Calculations on calcium indium sulfide (CaIn2S4) (#66) (at the lattice parameters of CaGa2S4) with DFT (PBEsol) yield a calculated electronic band gap of 2.01 eV. As measured, unstrained CaIn2S4 (Fd-3m) has an optical gap of 2.03 eV (powder, direct, hydrothermal microspheres, UV-Vis DRS Tauc plot). With DFT (PBEsol), we obtain for NiAs-type SnIr (at 3 gigapascals) a calculated electronic band gap of 0.00 eV. Calculations on TaPtAl intermetallic (#216) (-1.2% strain applied along the [110] axis) with HSE06 hybrid DFT yield a calculated electronic band gap of 1.04 eV. With DFT (PBEsol), we obtain for SrGeNb2O8 (#12) a calculated electronic band gap of 3.84 eV. Calculations on hafnium titanium carbide (HfTi5C6) (#164) with PBEsol+SOC yield a calculated electronic band gap of 0.00 eV. Calculations on Si5C (P-6m2) (-3% uniaxial strain along [1-100]) with SCAN yield a calculated electronic band gap of 0.00 eV. With HSE06 hybrid DFT, we obtain for potassium lithium magnesium telluride (KLiMgTe2) (#8) a calculated electronic band gap of 2.63 eV. With HSE06 hybrid DFT, we obtain for WSTe (#164) (at the lattice parameters of HfSTe) a calculated electronic band gap of 0.00 eV. With WC, we obtain for Cu2Zn3 intermetallic (#166) (at the lattice parameters of Pd2Zn3) a calculated electronic band gap of 0.00 eV. Calculations on LiNa2BiCl6 (R3) with HSE06 hybrid DFT yield a calculated electronic band gap of 5.03 eV. Calculations on mercury selenide (HgSe) (#5) with evGW0@PBEsol yield a calculated electronic band gap of 1.45 eV. When HgSe (F-43m) is measured, the band gap is 0.0 eV (zero-gap material). Calculations on Ag2HgI4 (P-42m) with DD-PBE0 yield a calculated electronic band gap of 2.39 eV. Measurements on Ag2HgI4 (I-4) find a band gap of 2.45 eV (nanostructure, diffuse reflectance).